{"compound": "Cu₂CdSnTe₄", "space_group": "I-42m", "system": "-2.4% biaxial strain parallel to (110)", "method": "DFT-HSE06", "computed band gap [eV]": 0.48}
{"compound": "infinite-layer SrCuO₂", "space_group": "P4/mmm", "method": "vdW-DF", "computed band gap [eV]": 0.00, "measured": "SrCuO2 (phase not stated): optical gap 1.8 eV (charge-transfer gap)"}
{"compound": "LiTaIrAl", "space_group": "F-43m", "method": "HISS", "computed band gap [eV]": 1.33}
{"compound": "Ir₃RuTe₈", "space_group": "R-3", "method": "DFT-HSE06", "computed band gap [eV]": 0.00}
{"compound": "Y₃O₄At", "space_group": "P4/mmm", "method": "DFT-HSE06", "computed band gap [eV]": 3.02}
{"compound": "HfTiGe₂O₈", "space_group": "I-4", "system": "+1.6% biaxial strain parallel to (001)", "method": "DD-PBE0", "computed band gap [eV]": 4.04}
{"compound": "LiSr₂RuO₆", "space_group": "I4/m", "method": "PBEsol+DMFT", "computed band gap [eV]": 0.00}
{"compound": "Al2O3", "space_group": "Pnma", "method": "DFT-HSE06", "computed band gap [eV]": 5.29, "measured": "Al2O3 (phase not stated): band gap 8.86 eV (perpendicular)"}
{"compound": "TlAgMnSnI6", "space_group": "R3", "method": "PBEsol+SOC", "computed band gap [eV]": 1.20}
{"compound": "BeHg4Te5", "space_group": "I-4", "system": "+0.8% biaxial strain in the (001) plane", "method": "HSEsol", "computed band gap [eV]": 0.51}
{"compound": "Ag₂HgSnSe₃Te", "space_group": "Cm", "method": "DFT-HSE06", "computed band gap [eV]": 0.38}
{"compound": "Mg2Hg6S5Se3", "space_group": "P3m1", "method": "DFT-HSE06", "computed band gap [eV]": 0.41}
{"compound": "LaTaN₂O", "space_group": "P4mm", "method": "HSE12", "computed band gap [eV]": 1.75, "measured": "LaTaN2O (perovskite): optical gap 2.0 eV (powder, 298 K, diffuse reflectance onset)"}
{"compound": "HgO", "space_group": "P3₂21", "system": "+1.5% biaxial strain parallel to (10-10)", "method": "HSE06+D3", "computed band gap [eV]": 2.73, "measured": "unstrained HgO (Pnma): band gap 2.2 eV (at an unstated temperature)"}
{"compound": "YbBiO₄", "space_group": "I4₁/amd", "method": "DFT-HSE06", "remark": "4f levels left out", "computed band gap [eV]": 2.52}
{"compound": "ST12 C", "method": "DFT-HSE06", "computed band gap [eV]": 6.27, "measured": "C (diamond, Fd-3m): band gap 5.4 eV (0 K)"}
{"compound": "VCo3", "space_group": "Pm-3m", "system": "+1.6% biaxial strain in the (001) plane", "method": "MS2", "computed band gap [eV]": 0.00}
{"compound": "Hg₃SeTe₂", "space_group": "I-4m2", "system": "[100]–[001] shear strain: +2.4%", "method": "DFT (LDA)", "computed band gap [eV]": 0.00}
{"compound": "Zr2CoGe", "space_group": "P21/m", "method": "DFT-PBEsol", "computed band gap [eV]": 0.00}
{"compound": "3R-TaSe2", "space_group": "R3m", "system": "at 2 GPa", "method": "HISS", "computed band gap [eV]": 0.00, "measured": "TaSe2 (R3m) at ambient pressure: band gap 0 eV (a metal, no gap)"}
{"compound": "Ir₃CuAl₄", "space_group": "I4/mmm", "system": "I4/mmm-ordered, unlike-pair fraction 50%", "method": "OFR2", "computed band gap [eV]": 0.00}
{"compound": "C₉H₈BrNO₂", "space_group": "P-1", "system": "P = 6 GPa", "method": "MS0", "computed band gap [eV]": 1.72}
{"compound": "Ti₆C₂O", "space_group": "P4₂/mnm", "method": "r2SCAN+rVV10", "computed band gap [eV]": 0.00}
{"compound": "NbMo₃Se₆Te₂", "space_group": "P3m1", "system": "-1.6% biaxial strain parallel to (0001)", "method": "HSE06+D3(BJ)", "computed band gap [eV]": 0.00}